DFT results

crystal & symmetry & functional & result & lab value \\
\hline
GeS & Cmc2_1, #36 & r2SCAN+D4 & volume 26 Å³ per atom & GeS (Pnma): volume 20.48 Å³/atom (diffraction) \\
TiMo2 (01-11) & P-3m1, #164 & r2SCAN+rVV10 & surface energy 2.9 J/m² & - \\
ordered Cd0.5Zn0.5As2 & Pc, #7 & r2SCAN & net magnetic moment 0.0 μB per atom & - \\
Bi3O3S & R-3, #148 & HSE06, intrinsic part, bands filled at 300 K & spin Hall conductivity in HSE06 2 ħ/e S/cm; spin Hall conductivity in HSE06 with the spin along its own flow 310 ħ/e S/cm & - \\